| Compound | Space group | System | Functional | Remark | Result | lab value |
|---|---|---|---|---|---|---|
| CSi₉ | Imm2 | - | GFN1-xTB (tight binding) | - | cell volume per atom 19 Å3/atom | - |
| BaO₃Zn₂ | Immm | - | r2SCAN+D3(BJ) | - | ⟨ε∞⟩ 4.366; long-wavelength index of refraction (isotropic average) 2.090 | - |
| InSn | P4/mmm | under uniaxial strain of +2% in the [100] direction | DFT-LDA | doubtful: the k-mesh, or the interpolation on it, may be too coarse | cell volume per atom 26 Å3/atom | - |
| AgGa₂LiSe₄ | I4̄ | - | r2SCAN meta-GGA | without LO-TO splitting | top zone-centre optical mode 326 1/cm | - |
| AlGaInSb₃ | P3m1 | - | r2SCAN meta-GGA | doubtful: the gap is so narrow that the bands may be inverted | average electron effective mass 0.03 m₀ | - |
| MoSnTi₂ | Cmcm | - | PET-OMat-S (machine-learned potential) | without LO-TO splitting | top zone-centre optical mode 295 1/cm | - |
| Ga₂SeTe | R3̄m | +3% [112̄0]/[11̄00] shear strain | r2SCAN meta-GGA | - | calculated energy gap 0.0 eV | GaTe0.5Se0.5 (alloy, monoclinic, C2/m): band gap 1.8 eV (nanostructure, photoluminescence) |
| RuV₅ | Cmmm | - | HSE03+SOC | - | calculated energy gap 0.0 eV | - |
| BrHOTh | R3̄m | with the lattice vectors of ThOHCl | r2SCAN+D3(BJ) | without LO-TO splitting | top zone-centre optical mode 1326 1/cm | - |
| K2NiF4-type F₄MgRb₂ | I4/mmm | - | r2SCAN meta-GGA | - | calculated minimum direct band gap 7.455 eV | - |
| Al₄CuInY | P4/mmm | - | r2SCAN+SOC | - | cell volume per atom 19 Å3/atom | - |
| C₂Mo₃N₂Ti | I4/mmm | - | HSE12s | - | calculated energy gap 0.0 eV | - |
| Cu₂KSbSe₄ | I4̄2m | - | HSE06 hybrid DFT | - | heat of formation -0.4 eV per atom | - |
| FeSi-type RuSi | P213 | -3% biaxial strain in the (111) plane, other dimensions held | DFT (PBEsol) | - | softest optical mode frequency at q = 0 (negative if unstable) 175.3 1/cm | - |
| Y2PtCuAl4 | Amm2 | on the lattice of Sc2PtCuAl4 | DFT (PBEsol) | - | EPC constant λ 0.232; electron MFP at 300 K 12.18 nm | - |
| Co₃Ni₂Pt | P3m1 | - | PET-OMat-S (machine-learned potential) | - | cell volume per atom 12 Å3/atom | - |
| Mg7S3Te4 | Imm2 | - | BLYP | - | calculated energy gap 1.9 eV | - |
| F₆MnRh | R3̄ | - | DFT (PBEsol) | not the ground state; without LO-TO splitting | top zone-centre optical mode 520 1/cm | - |
| Al2PAs | P3m1 | - | GFN1-xTB (tight binding) | - | softest optical mode frequency at q = 0 (negative if unstable) 67.33 1/cm | - |
| AuLaSnZn₂ | Imm2 | - | r2SCAN-L | - | calculated energy gap 0.0 eV | - |
| GaLiSSe | I2₁2₁2₁ | - | DFT-LDA | - | heat of formation -1.0 eV per atom | - |
| AlNaSe₂ | P3̄m1 | - | r2SCAN meta-GGA | - | a 3.741 Å; lattice parameter c 6.899 Å; density ρ 4.128 g/cm3; ⟨dNN⟩ 2.677 Å | - |
| C₃GeSi₄ | P4̄3m | -1.5% biaxial strain parallel to (001) | HSE06 hybrid DFT | - | calculated energy gap 0.0 eV | - |
| CGeSi | P3m1 | under uniaxial strain of -3% in the [0001] direction | HSE06 hybrid DFT | doubtful | strain energy per atom 13.10 meV atom⁻¹ | - |